{"compound": "D023-ZrGa3", "method": "PET-OMAD-S (machine-learned potential)", "mean atomic volume [Å³ per atom]": 16.7}
{"compound": "GeSi5N8", "space_group": "Pm", "method": "PBE", "mean atomic volume [Å³ per atom]": 10.9}
{"compound": "Pt4Ni4GeSi7", "space_group": "Pm", "method": "SevenNet-0 (machine-learned potential)", "mean atomic volume [Å³ per atom]": 14.0}
{"compound": "GaPb", "space_group": "P63/mmc", "method": "PBE", "mean atomic volume [Å³ per atom]": 27.6}
{"compound": "GeS (germanium monosulfide)", "space_group": "R3m", "system": "-1% uniaxial strain along [0001]", "method": "PBEsol", "mean atomic volume [Å³ per atom]": 19.2, "expt.": "unstrained GeS (Pnma): volume = 20.48 Å³/atom (diffraction)"}
{"compound": "CdZnSSe", "space_group": "P3m1", "method": "PET-OMAD-S (machine-learned potential)", "mean atomic volume [Å³ per atom]": 23.5}
{"compound": "SiSn", "space_group": "Pm-3m", "method": "LDA", "mean atomic volume [Å³ per atom]": 20.3}
{"compound": "TiMoSe2", "space_group": "P-3m1", "method": "PET-OMat-S (machine-learned potential)", "mean atomic volume [Å³ per atom]": 16.9}